According to DFT-PBE, a (110)-oriented surface of L10 iron platinum (11.4 Å thick layer) has a density of states within about 0.2 eV of the Fermi level of 0.871 states/eV per atom and a largest spin moment on one atom of 3.098 μB.

According to GW (G₀W₀@PBE), zinc-blende aluminum arsenide [F-43m, No. 216] has a computed band gap of 1.94 eV. Experiment gives it a band gap of 2.1 eV (zinc blende, photoresponse of surface barrier contact).

At the SevenNet-0+D3(BJ) (machine-learned potential) level, a (010)-oriented surface of zirconium germanate [Cmmm, No. 65] (6.8 Å thick layer) shows a surface energy of 1.08 J/m².

According to DFT-PBE, a (11-20)-oriented surface of PdCoOSe [R3m, No. 160] (9.5 Å thick layer) has a density of states within about 0.2 eV of the Fermi level of 0.704 states/eV per atom.

At the DFT (LDA) level, a (100)-oriented surface of monoclinic GaAlO₃ (5.9 Å thick layer) shows an electron affinity of 4.54 eV.

According to DFT-PBE, a (11-20)-oriented surface of In₃Al₂As₄Sb [R3m, No. 160] (8.6 Å thick layer) has a surface energy of 0.41 J/m².

At the DFT-PBE level, the Sb_Te defect in rock-salt lead telluride [Fm-3m, No. 225] (on 1 of 16 sublattice sites) shows a lattice constant a of 6.557 Å, a mean distance from the doped site to its 6 nearest neighbours of 3.229 Å and a change in volume per atom of -0.506 %.

According to DFT-PBEsol, a (11-20)-oriented surface of delafossite PdCoO₂ [R-3m, No. 166] (5.6 Å thick layer) has a density of states within about 0.2 eV of the Fermi level of 0.665 states/eV per atom.